First-principles data

Calculations on a (110) slab of antiperovskite Nd3PbN (space group Pm-3m, cubic) with r2SCAN yield a specific surface energy of 0.98 J/m2. Calculations on LaHCl2 (space group P63/mmc) with r2SCAN+rVV10 yield an interlayer sliding barrier of 1.34 meV/Å² and a sliding energy barrier (higher value if there are two interlayer gaps) of 1.34 meV/Å². With r2SCAN, we obtain for interstitial B in Sc2InN (space group P63/mmc) a binding energy Eb of one inserted B atom of -1.51 eV, a V(host + one B atom) − V(host) of 4.4 Å³ and a ΔM_tot of the cell on adding one B atom of 0.00 μB. Calculations on NaSCN (space group Pnma) with r2SCAN+rVV10 yield a formation energy per atom of -0.46 eV/atom. Experiment gives it a formation enthalpy of -175 kJ/mol (298 K). With PBEsol, we obtain for Zr5Sn3C (space group P63/mcm) a formation energy per atom of -0.77 eV/atom. With r2SCAN, we obtain for Mo27N (space group I4/mmm, tetragonal) (non-spin-polarized) a density ρ of 10.06 g/cm^3, an E_coh of 5.58 eV/atom and a DOS at EF of 0.692 per eV per atom. Calculations on ZnMnCl4 (space group R-3m) with r2SCAN+U+rVV10 (remark: with most of the surface rearranged) yield an elongation of the crystal's equilibrium form of 1, an ECS flatness of 1.911, an area fraction of the dominant facet family in the Wulff shape of 37 %, an area-weighted mean surface energy from the Wulff construction of 0.25 J/m2, a formation energy ΔEf for a 5 nm crystallite of -1.432 eV/atom and a sphericity of the Wulff shape of 0.89. With r2SCAN, we obtain for a (11-1) slab of Ag2MgSiSe3S (space group Cm, monoclinic) (remark: perhaps lowered by a distortion) a specific surface energy of 0.39 J/m2. With r2SCAN+rVV10, we obtain for LuAl7Si16O40(O2)4 (space group P1, triclinic) a density ρ of 2.97 g/cm^3, an E_hull (compound itself excluded from the hull) of 107 meV/atom and an E_coh of 6.30 eV/atom. Calculations on LaBi3Te6 (space group P21/m, monoclinic) with HSE06 yield a computed direct band gap of 1.13 eV and a computed band gap with SOC of 0.21 eV. With r2SCANh, we obtain for Y2ScN3 (space group P-3m1) a formation energy per atom of -2.00 eV/atom. With r2SCAN, we obtain for Li2AlBO4 (space group I-4) a V/N of 8.6 Å³ per atom. When Li2AlBO4 (P21/c) is measured, the volume is 10.18 Å³/atom (293 K, diffraction).